First-principles data

orthorhombic Co<sub>5</sub>CuTi<sub>6</sub> (space group Cmmm), +1% biaxial strain in the (100) plane by EAM (force field) -> atomic volume 14.4 Å³ per atom
orthorhombic Ag<sub>9</sub>Li (space group Pmmm) by GGA-PBEsol -> atomic volume 16.5 Å³ per atom
URh2Ge2 (space group I4/mmm) by rVV10 -> atomic volume 18.2 Å³ per atom
perovskite FeTiO<sub>3</sub> by GGA-PBEsol (remark: not the ground state) -> atomic volume 9.8 Å³ per atom [lab value: FeTiO3 (R-3): volume 10.53 Å³/atom (diffraction)]
La5CoSn (space group P4/mmm) by GGA-PBEsol -> atomic volume 27.9 Å³ per atom
BaPtN (space group P42/mmc) by DFT-LDA -> atomic volume 20.0 Å³ per atom
orthorhombic CSe (space group Pnma) by r²SCAN+D3(BJ) -> atomic volume 27.1 Å³ per atom
AcCd2BiO6 (space group R3), R3 order with 71% unlike pairs by r2SCAN meta-GGA -> atomic volume 15.3 Å³ per atom